Computed values

With PBEsol, we obtain for the Y2CoAg(110) surface (P4/mmm, #123) (4.7 Å slab) a nearest-neighbor distance averaged over all atoms of 2.588 Å, a vertical distance between the film's topmost and bottommost nuclei of 2.638 Å and a shortest interatomic distance of 2.471 Å.
With LDA, we obtain for MgBeSn2As4 (I-4, #82) a theoretical maximum gap around the Fermi energy of 0.369 eV and a theoretical E_gap (HOMO-LUMO) of 0.369 eV.
Calculations on VAgAl2 (P4/mmm, #123) with r²SCAN yield a lattice constant a of 2.753 Å, a lattice constant c of 7.989 Å, a density of 5.835 g/cc, a nearest-neighbor distance averaged over all atoms of 2.714 Å and a shortest interatomic distance of 2.702 Å.
Calculations on VW3Rh8 (C2/m) with HISS+SOC yield a density of states N(E) averaged over approximately EF ± 0.4 eV of 0.506 states/eV per atom.
With r2SCAN+SOC, we obtain for the (10-10) surface of Ti3TaSn2 (P-3m1) (8.1 Å film) (remark: doubtful: it includes the strain energy of another functional's geometry) a surface energy per unit area of 1.76 J/m².
Calculations on a 2D slab of Hf4ZrS4Se6 (Cm, #8) (1-layer slab) with optB88-vdW yield an electron affinity χ of 5.30 eV.
With HSE06, we obtain for the Sc6As2S(110) surface (C2/m, #12) (10.6 Å slab) a theoretical band-gap energy of 0.00 eV.
With HISS, we obtain for a substitutional phosphorus impurity at the arsenic site in RuPdAs (F-43m, #216) (1 out of 16) a density of states N(E) averaged over approximately EF ± 0.4 eV of 0.321 states/eV per atom.
With HSE06, we obtain for the TiRuRhIn(110) surface (F-43m, #216) (8.8 Å slab) a vacuum work function of 4.26 eV.
With r²SCAN, we obtain for KInW2O8 (P-3m1, #164) a theoretical maximum gap around the Fermi energy of 5.197 eV and a theoretical E_gap (HOMO-LUMO) of 5.197 eV.
With r²SCAN, we obtain for a substitutional scandium impurity at the tantalum site in TaFe4Zn (F-43m, #216) (1 out of 4) a ΔE_sub of 0.00 eV.
With SevenNet-0 (machine-learned potential), we obtain for La2Nb2O5S2 (I4/mmm, #139) a ΔEf of -2.61 eV/atom.
With LDA, we obtain for a neutral vacant indium site (site 1 of 2) in ScInN2 (Pmmm, #47) (simulation box of 24 atoms) (remark: doubtful: the moment doesn't fit the electron count, so bands are partly filled on this k-mesh) a total spin moment per cell of 2.006 Bohr magnetons and a largest local magnetic moment (spin contribution) of 0.469 Bohr magnetons.
With PBEsol, we obtain for BeZn4S5 (R3m) a lowest ω_opt(Γ) (< 0 if imaginary) of 51.37 1/cm.
With HSE06, we obtain for the HfNbMn2(110) surface (P4/mmm, #123) (8.7 Å slab) a density of states N(E) averaged over approximately EF ± 0.2 eV of 0.518 states/eV per atom, a spin polarisation in the vicinity of the Fermi level of -20.52 % and a largest local magnetic moment (spin contribution) of 3.519 Bohr magnetons.
With PET-OMat-S (machine-learned potential), we obtain for tetragonal CePdAl3 (remark: without LO-TO splitting) a top zone-centre optical mode of 342 1/cm.
With r2SCANh, we obtain for a substitutional silicon impurity at the phosphorus site in ximengite (BiPO4) (1 out of 6) a theoretical maximum gap around the Fermi energy of 4.945 eV, a theoretical E_gap (HOMO-LUMO) of 0.000 eV, a total spin moment per cell of 1 Bohr magnetons and a largest local magnetic moment (spin contribution) of 0.147 Bohr magnetons. When BiPO4 (P21/c) is measured, the optical gap is 3.8 eV (from a Tauc plot for an indirect gap, at an unstated temperature, by diffuse reflectance, on a powder).
Calculations on a 2D slab of TeAsI (P21/m, #11) (1-layer slab) with r2SCAN+D3(BJ) yield an electron affinity χ of 4.34 eV.
With DD-r2SCANH, we obtain for Sb substituting for Te (site 5 of 6) in MgZn5Te6 (P3m1) (1 in 18) (remark: doubtful) a theoretical maximum gap around the Fermi energy of 1.916 eV, a total spin moment per cell of 0.000 Bohr magnetons and a largest local magnetic moment (spin contribution) of 0.000 Bohr magnetons.
With LDA, we obtain for a substitutional silicon impurity at the aluminum site (site 3 of 7) in CuAl3 (P-3m1, #164) (x_Si = 8.33%) a density of states N(E) averaged over approximately EF ± 0.4 eV of 0.374 states/eV per atom.
With HSE06, we obtain for a (100) thin film of Hf2IrSi2 (~8 Å thick, indexed on the ordered crystal's axes, outermost Ir replaced by Co) a density of states N(E) averaged over approximately EF ± 0.2 eV of 0.403 states/eV per atom, a spin polarisation in the vicinity of the Fermi level of 7.56 % and a largest local magnetic moment (spin contribution) of 1.832 Bohr magnetons.
Calculations on CoNi2Au3Sn6 (C2/m, #12) with HSE03 yield a theoretical band-gap energy of 0.00 eV.
With PBEsol+DMFT, we obtain for Mn substituting for Co (site 1 of 3) in Co7B3 (P63mc) (1 in 28) a largest screened d-shell local moment in the paramagnetic phase of 1.940 Bohr magnetons and a largest unscreened (instantaneous) d-shell local moment of 2.636 Bohr magnetons.
With r²SCAN, we obtain for a neutral vacant arsenic site in InGaAsSb (P2221, #17) (32-site supercell, all Δμ = 0 relative to the elemental phases) an energy of formation of 2.71 eV.